DFT results

crystal; space group; measured; functional; theoretical smallest direct gap [eV]
SiO₂; I4₁/amd; SiO2 (P42/mnm): optical gap = 8.75 eV (single crystal, 290 K, optical absorption threshold); rSCAN; 7.759